1. AlZn2AgSe4 (I-42m): HSE06 volume 23.9 Å³/atom
2. InCd2AgSe4 (I-42m): r²SCAN+rVV10 electron band mass 0.09 mₑ
3. NbSbO4 (Pbcn): r²SCAN+rVV10 formation energy per atom -2.22 eV atom⁻¹
4. CoSr2N2 (I4/mmm): r²SCAN formation energy per atom -0.69 eV atom⁻¹
5. Cd2Si2As3P (C2): r²SCAN r2SCAN electronic dielectric constant 10.88
6. Ba2MnTiO5 (Ima2): r²SCAN+U crystallographic density Dx 5.75 g/cm^3, energy above the lowest-energy combination of other phases 44 meV/atom
7. Al3ScN4 (Cm): HSE06 net magnetic moment μ 0.00 μ_B/atom
8. CuCo2S4 (Fd-3m): r²SCAN volume 15.0 Å³/atom [measured: volume 15.14 Å³/atom (diffraction)]
9. Zr5YO12 (P1): r²SCAN rigidity modulus 83 GPa, modulus of elasticity in tension 218 GPa
10. SnMg2GeN4 (Pmn21): r²SCANh formation energy per atom -0.60 eV atom⁻¹
11. SnGe2As3 (C2/m): G0W0 from HSE06 with spin-orbit coupling signed inversion gap at the G0W0 level (negative when bands are inverted) 0.71 eV, class margin from G₀W₀ quasiparticle energies 0.71 eV
12. Sc4CSb2 (I4/mmm): r²SCAN width of the hyperbolic energy window 0.00 eV, chroma in the L*a*b* color space 5, perceptual lightness L* 65, CIELAB red–green component 1, b* (yellowness/blueness) -5, plasma energy (minimum over polarisation directions) 2.26 eV
13. Ca2TmTaO6 (Imm2): r²SCAN (remark: 4f moments left out) net magnetic moment μ 0.00 μ_B/atom
14. Sc4SbTe4 (C2/m), (001)-oriented surface: r²SCAN+rVV10 work function 4.35 eV
15. SnMgTl2Te4 (I-42m): an optimally tuned hybrid (PBE-based, with a spin-orbit correction) calculated lowest direct band gap minus fundamental band gap from the optimally tuned hybrid 0.02 eV
16. CdHg2MgS4 (I-42m): AMSET without the carriers' screening of phonons (r²SCAN's bands fitted to HSE06's, with spin-orbit coupling) AMSET-calculated electron mobility μe at 600 K 56 cm²/(V s), maximum n-type power factor at 600 K (AMSET) 2.6 μW/(cm K²), S (AMSET, ne = 10¹⁹ cm⁻³, T = 600 K) -175 μV K⁻¹, peak n-type ZT at 600 K with an assumed lattice thermal conductivity 0.13, AMSET electron mobility along the second-best axis at 600 K 56 cm²/(V s), 1/τ_POP (electrons, pure crystal, 600 K) 160.9 per ps
17. cubic SnBaO3: r²SCAN, of the electrons alone, at long wavelengths birefringence Δn 0.000, refractive index n 2.085 [measured: refractive index 2.07]
18. Ga3Ti5B (P63/mcm): r²SCAN largest local moment 0.61 μB, magnetization 0.00 T, magnitude of the spin polarisation of the Fermi-level density of states 0.00 %, FM stabilisation energy against the most favourable competing order -11 meV per magnetic atom
19. SrGe2 (P-3m1), (02-21)-oriented surface: r²SCAN work function 3.56 eV
20. GaSr2GeP (P21/m), (001)-oriented surface: r²SCAN specific surface energy 0.63 J/m²
21. Ga2BiS4 (P4/nnc): r²SCAN+rVV10 BTE-calculated LTC along the a axis at 300 K using r2SCAN 3.37 W/m·K, κ_lat,b (300 K, BTE, r2SCAN) 3.37 W/m·K, lattice contribution to the c-axis thermal conductivity at 300 K from Boltzmann transport theory at the r2SCAN level 7.59 W/m·K, Λ at κ_cum/κL = 0.5 (r2SCAN phonon BTE, 300 K) 61.9 nm, average lattice thermal conductivity κL at 300 K without isotope scattering (Boltzmann transport equation, r2SCAN) 4.90 W/m·K, 4ph scattering rate Γ_4ph normalised by the total rate for heat-carrying modes at 300 K (BTE with r2SCAN force constants) 7.4 %
22. In8AuCa2 (P4/mmm): r²SCAN crystallographic density Dx 7.17 g/cm^3, energy above the lowest-energy combination of other phases 35 meV/atom, atomization energy per atom 2.81 eV atom⁻¹, Fermi-level density of states 0.41 per eV per atom
23. AlW5 (Cmmm): r²SCAN volume 15.7 Å³/atom
24. SnSb3 (R-3m): Eliashberg theory (on r²SCAN's linear response, with PBEsol's spin-orbit correction) Sommerfeld coefficient γ (r2SCAN, SOC-corrected where applicable) 4.18 mJ/(mol K²), anisotropic Eliashberg Tc (r2SCAN, with any spin-orbit correction) 0.3 K, electron-phonon mass enhancement parameter λ 0.42, isotropic Eliashberg Tc (r2SCAN, SOC-corrected where applicable) 0.2 K, intrinsic London penetration depth from r²SCAN, with any correction for spin-orbit coupling 65 nm, clean-limit coherence length (r2SCAN, with any SOC correction) 3126 nm